Computed values

Calculations on ordered PbHf0.5Ti0.5O3 [No. 107] (at 7.5 GPa) with r2SCAN yield a lattice constant a of 5.613 Å, a lattice constant c of 8.078 Å, a density of 9.613 g/cm³, a mean distance to the nearest neighbour of 2.049 Å, a shortest distance from O to its first shell of neighbours of 1.841 Å and a longest distance from O to its first shell of neighbours of 2.079 Å.
With SevenNet-0 (machine-learned potential), we obtain for rutile tin(IV) oxide [No. 136] (-1.5% uniaxial strain along [001]) (remark: without LO-TO splitting) a top optical phonon of 703 cm⁻¹. In the lab, unstrained SnO2 (rutile (cassiterite), P42/mnm) shows a highest zone-centre phonon of 773 cm⁻¹ (Raman).